First-principles data

## AgNi2IO6 (space group R3), (0001) plane strained biaxially by +1%
DFT (r2SCAN) results
remark: not the ground state
calculated band-gap energy: 0.62 eV

## FeCo5Ga4 (space group P4/mmm), +1.6% biaxial strain in the (100) plane
mTASK results
calculated band-gap energy: 0.00 eV

## Au9Li2Cu (space group Cmmm)
hybrid DFT (HSE06) results
calculated band-gap energy: 0.00 eV

## Mo5Sn (space group Cmmm), lattice fixed to that of Ta5Sn
AM05 results
calculated band-gap energy: 0.00 eV

## N2O (space group Pnma), pressure: 8 GPa
DFT-LDA results
calculated band-gap energy: 5.39 eV

## CaWO3 (space group P21/c)
hybrid DFT (HSE06) results
calculated band-gap energy: 0.00 eV

## FeCoNi (space group P3m1), lattice fixed to that of RuCoNi
hybrid DFT (HSE06) results
remark: doubtful: the cell isn't fully relaxed
calculated band-gap energy: 0.00 eV

## octafluoronaphthalene (C10F8), pressure: 1 GPa
revPBE0 results
calculated band-gap energy: 4.72 eV

## Ti2PtNiCu2Al2 (space group P-4m2)
hybrid DFT (HSE06) results
calculated band-gap energy: 0.00 eV

## Y4Ag2ZnGa (space group R-3m)
HSEsol results
calculated band-gap energy: 0.00 eV

## Ge (space group P43212), (001) plane strained biaxially by +1%
r2SCAN+rVV10 results
calculated band-gap energy: 0.65 eV

## KLiCdSe2 (space group C2/m)
r2SCAN50+SOC results
calculated band-gap energy: 4.71 eV

## Ti2ZrMoS8 (space group P2/m), -0.75% uniaxial strain along [100]
HSE12 results
calculated band-gap energy: 0.00 eV

## CsIBr (space group Cm), ordered Cm structure with 100% unlike-atom pairs
hybrid DFT (HSE06) results
calculated band-gap energy: 2.82 eV

## CuAg3Mo2Te8 (space group F222)
rev-vdW-DF2 results
calculated band-gap energy: 0.00 eV

## Cd2Mg4Se3Te3 (space group P3m1)
MS-B86bl results
calculated band-gap energy: 1.08 eV

## SrCr4Se8 (space group R-3m), AFM stacking of FM (10-10) layers
hybrid DFT (HSE06) results
calculated band-gap energy: 0.00 eV

## Al2SnO5 (space group Pnnm)
hybrid DFT (HSE06) results
calculated band-gap energy: 4.43 eV

## La7YO12 (space group Pm), (001) plane strained biaxially by +0.8%
DFT (PBEsol) results
calculated band-gap energy: 2.30 eV

## C3H3BrN2O3 (space group P21/m), (001) plane strained biaxially by +1%
HSE06+D3 results
calculated band-gap energy: 4.34 eV

## CdI2-type SiS2 (space group P-3m1)
rMS-RPBEl results
calculated band-gap energy: 1.78 eV

## LaSO (space group Cmce), -2.4% biaxial strain in the (010) plane
PBE0@PBE results
calculated band-gap energy: 3.42 eV
experiment: unstrained LaSO (Cmce): band gap 2.56 eV (powder, diffuse reflectance)

## MgNi2O4 (space group Cmcm)
hybrid DFT (HSE06) results
calculated band-gap energy: 0.00 eV

## Ti5TaSiC3 (space group P3m1)
hybrid DFT (HSE06) results
calculated band-gap energy: 0.00 eV

## Sr3CaZn4O8 (space group Pm)
DFT (r2SCAN) results
calculated band-gap energy: 2.76 eV

## YRu3AlSn (space group P63/mmc), +1.2% biaxial strain in the (0001) plane
hybrid DFT (HSE06) results
calculated band-gap energy: 0.00 eV

## CO2 (space group Pbcn), at 2 GPa
B1WC results
calculated band-gap energy: 8.33 eV

## BiTaSe4 (space group Pnna)
DFT (PBEsol) results
calculated band-gap energy: 0.00 eV

## MgLaAgSi2 (space group I-4m2)
hybrid DFT (HSE06) results
calculated band-gap energy: 0.00 eV

## GeSe2 (space group Fdd2)
hybrid DFT (HSE06) results
calculated band-gap energy: 2.55 eV
experiment: GeSe2 (amorphous, glass): optical gap 2.24 eV (approximate)

## Al6Te2Se3S (space group P3m1), (0001) plane strained biaxially by -2%
HSEsol results
calculated band-gap energy: 1.21 eV

## Cu2MnGeS4 (space group I-42m), +2% biaxial strain in the (001) plane
hybrid DFT (HSE06) results
calculated band-gap energy: 1.63 eV
experiment: Cu2MnGeS4 (Pmn21): optical gap 2.21 eV (from a fit that takes the gap as direct, at an unstated temperature, by diffuse reflectance, on a powder)